LiCuO2 (space group P41212) by r²SCAN+rVV10 (remark: without LO-TO splitting) => highest-frequency Γ mode without LO–TO splitting 656 cm⁻¹
trigonal Th$_{2}$CN$_{4}$ (space group P$\bar{3}$m1) by DFT (r2SCAN) (remark: without LO-TO splitting) => highest-frequency Γ mode without LO–TO splitting 2072 cm⁻¹
monoclinic Zr$_{2}$GaLu$_{3}$F$_{20}$ (space group C2) by DFT (r2SCAN) (remark: without LO-TO splitting) => highest-frequency Γ mode without LO–TO splitting 667 cm⁻¹
orthorhombic PdK$_{2}$S$_{2}$ (space group Immm) by r²SCAN+rVV10 (remark: without LO-TO splitting) => highest-frequency Γ mode without LO–TO splitting 327 cm⁻¹
rhombohedral InTl$_{4}$BrCl$_{4}$ (space group R$\bar{3}$m) by r²SCAN+rVV10 (remark: without LO-TO splitting) => highest-frequency Γ mode without LO–TO splitting 140 cm⁻¹
TeO2 (space group P21/c) by DFT-PBEsol (remark: without LO-TO splitting) => highest-frequency Γ mode without LO–TO splitting 676 cm⁻¹ [experimental value: TeO2 (P41212): highest zone-centre phonon = 786 cm⁻¹ (at 85 K, by Raman scattering, on a single crystal)]
BaPtSe6 (space group R-3) by r²SCAN+rVV10 (remark: without LO-TO splitting) => highest-frequency Γ mode without LO–TO splitting 271 cm⁻¹
rhombohedral LaKTe$_{2}$ (space group R$\bar{3}$m) by DFT (r2SCAN) (remark: without LO-TO splitting) => highest-frequency Γ mode without LO–TO splitting 147 cm⁻¹